delafossite AgScO₂ | HSE06 | calculated least direct gap: 4.16 eV | density: 5.54 g/cm³
hexagonal Li-Ga compound LiGa₂ (space group No. 194) | PBEsol with the coupling to phonons | Sommerfeld coefficient γ: 3.64 mJ/(mol K²)
tetragonal Hg₂PI (space group No. 122) | r2SCAN+rVV10 | magnetic moment: 0.00 μB per atom
trigonal Nb₅B₈S₂ (space group No. 164) | r2SCAN+rVV10 | highest plasma frequency of any direction: 4.93 eV | difference between the highest and the lowest plasma frequency: 4.17 eV
TlSe-type In₀.₅Ga₀.₅Te | r2SCAN+rVV10 (remark: only rough, in a semimetal) | ratio of the second-greatest to the greatest of the three principal plasma energies: 1
monoclinic CdC₂O₄ (space group No. 14) | r²SCAN | magnetic moment: 0.00 μB per atom
monoclinic BeP₂O₆ (space group No. 5) | r2SCAN+rVV10 | volume: 13.9 Å³ per atom; vs measured: BeP2O6 (P21/c): volume 11.51 Å³/atom (diffraction)
Ta3B4 (space group Immm) | r²SCAN | spin polarisation of the current, negative for the minority spin: 0.0 % | lowest plasma frequency of any direction: 5.60 eV | highest plasma frequency of any direction: 6.60 eV | mean product of resistivity and mean free path: 10.8 10⁻¹⁶ Ω m² | resistivity times mean free path, along the best axis: 8.9 10⁻¹⁶ Ω m² | resistivity times mean free path, along the worst axis: 13.0 10⁻¹⁶ Ω m²
Ba2TiSnO6 (space group Amm2), wavelength: 800 | crystal optics for second-harmonic generation (r2SCAN's bands, shifted to HSE06's gap) | birefringence at 800 nm: 0.052 | shortest phase-matched harmonic: 527 nm
tetragonal K₂TlCl₃ (potassium thallium chloride) (space group No. 123) | r2SCAN+rVV10 | density: 4.07 g/cm³ | energy above competing phases: 21 meV/atom | cohesive energy: 3.26 eV/atom
tetragonal CsMgP (cesium magnesium phosphide) (space group No. 129) | r2SCAN+rVV10 | density-of-states mass of the electrons: 0.56 mₑ | electron mass in the lightest direction: 0.37 mₑ | electron mass in the heaviest direction: 1.37 mₑ | electrons' distance to the next band at their edge: 0.66 eV | density-of-states mass of the holes: 3.06 mₑ | hole mass in the lightest direction: 0.72 mₑ
hexagonal K₆ZnS₄ (potassium zinc sulfide) (space group No. 186) | HSE06 | calculated least direct gap: 3.00 eV
tetragonal Li-Ir-Ga compound LiIrGa₂ (space group No. 123) | r²SCAN | volume: 13.9 Å³ per atom; vs measured: LiIrGa2 (Fm-3m): volume 13.53 Å³/atom (diffraction)
W(PO4)N (space group Cmc21) | r²SCAN | formation energy: -1.94 eV per atom
rhombohedral YMgInTe₃ (yttrium magnesium indium telluride) (space group No. 160) | PBE | formation energy: -0.94 eV per atom
trigonal InGeSbO₆ (space group No. 149) | r²SCAN | hole mass in the heaviest direction: 17.64 mₑ | holes' distance to the next band at their edge: 0.55 eV | least vertical distance from the electrons' band to the next, near its edge: 4.38 eV | holes' least distance to the next band, among the states near their edge: 0.02 eV
Na3Cu4Se4 (space group P2/m) | r2SCAN+rVV10 | calculated band gap: 0.00 eV
rhombohedral NaSbTe₂ (space group No. 166), temperature: 300, carriers: holes, doping: 19 | strained cells' stresses (r2SCAN+rVV10) | longitudinal modulus, as AMSET was given it: 60 GPa
Pb2ZrTiO6 (space group I4mm) | r²SCAN | hole mass in the heaviest direction: 1.09 mₑ | holes' distance to the next band at their edge: 0.62 eV | electrons' least distance to the next band, among the states near their edge: 0.17 eV | holes' least distance to the next band, among the states near their edge: 0.50 eV
hexagonal Sr-Sn compound SrSn₂ (space group No. 194) | r²SCAN | density: 5.32 g/cm³ | cohesive energy: 3.29 eV/atom | states at Fermi level: 0.26 per eV per atom
Ca2Ni2H3 (space group R-3m) | r²SCAN | formation energy: -0.34 eV per atom
K2GaAlSi2 (space group P-4m2) | r2SCAN+rVV10 | density: 2.62 g/cm³ | cohesive energy: 3.16 eV/atom | states at Fermi level: 0.17 per eV per atom
hexagonal TlPbSb (thallium lead antimonide) (space group No. 187) | LDA | formation energy: 0.01 eV per atom
rock-salt GaTe | r2SCAN+rVV10 | magnetic moment: 0.00 μB per atom
double perovskite Sr₂ScTaO₆ (space group No. 14) | r²SCAN | magnetic moment: 0.00 μB per atom
cubic K₆SiO₄Br₂ (space group No. 216) | r2SCAN+rVV10 | formation energy: -1.95 eV per atom
La3AlO (space group Pm-3m) | linear response in r2SCAN | electron-phonon coupling λ: 0.31
rhombohedral Rb₃Au₃Sb₂ (rubidium gold antimonide) (space group No. 166) | r²SCAN | electron effective mass: 0.39 electron masses
trigonal Tl₂SeO₃ (space group No. 147) | HSE06 | calculated least direct gap: 3.37 eV
orthorhombic PbBeO₂ (lead beryllium oxide) (space group No. 20) | r²SCAN | calculated band gap: 2.57 eV
tetragonal LiBiSe₂ (lithium bismuth selenide) (space group No. 141) | r2SCAN, of the electrons alone, at long wavelengths | refractive index: 4.630 | birefringence: 1.893
rhombohedral LiZrS₂ (lithium zirconium sulfide) (space group No. 166) | r2SCAN, from the optical spectrum | plasma energy of the free electrons: 4.25 eV